Simulation summary

Formula & Symmetry & measured & Functional & Volume [Å³ per atom] \\
\hline
beta-TeO2 & - & volume 15.36 Å³/atom (diffraction) & r2SCAN meta-GGA & 16 \\
hexagonal Nd3MnSi5 & P-62m & - & r2SCAN meta-GGA & 21 \\
orthorhombic GaO & Pnnm & - & HSE06 hybrid DFT & 16 \\
orthorhombic Nb11Co10Au4Hg4Sn11 & Amm2 & - & r2SCAN+rVV10 & 18 \\
hexagonal CsTi3GaBi4 & P6/mmm & - & r2SCAN+rVV10 & 30 \\
InAl2Sb3 & Cmc21 & - & r2SCAN+rVV10 & 31 \\
Ni4PdPtIr2O16 & Cmm2 & - & r2SCAN meta-GGA & 10 \\
tetragonal KGaO2 & I-42d & KGaO2 (Pbca): volume 15.07 Å³/atom (diffraction) & r2SCAN+rVV10 & 15 \\
LiTa3O8 & P21/c & LiTa3O8 (C2/c): volume 11.41 Å³/atom (diffraction) & r2SCAN meta-GGA & 11 \\
hexagonal NbS & P-6m2 & volume 15.55 Å³/atom (diffraction) & r2SCAN meta-GGA & 16 \\
monoclinic BeAl2SiO6 & P21/c & - & r2SCAN meta-GGA & 9 \\
monoclinic WP12O24 & C2/m & - & r2SCAN meta-GGA & 13 \\
rhombohedral LiSrCo25Ni15Al4B12 & R3m & - & r2SCAN meta-GGA & 10 \\
monoclinic Nb18Mo2O51 & C2/m & - & DFT (PBEsol) & 14 \\
rhombohedral Sc5N4 & R-3m & - & r2SCAN meta-GGA & 13 \\
Ru3Ge4As3 & Im-3m & - & r2SCAN meta-GGA & 16 \\